{"compound": "Ca3NSb", "space_group": "Pm-3m", "system": "uniaxially strained by +1.6% along [001]", "method": "PBEsol", "ρ [g/cm3]": 3.795, "average nearest-neighbor distance [Å]": 2.603, "shortest Ca nearest-neighbour distance [Å]": 2.396, "longest Ca bond length in the first coordination shell [Å]": 2.440, "mean transverse strain ε_trans [%]": -0.255}
{"compound": "kotulskite (palladium monotelluride)", "method": "PBE", "mean atomic volume [Å3/atom]": 22.6, "lab value": "volume 21.17 Å³/atom (diffraction)"}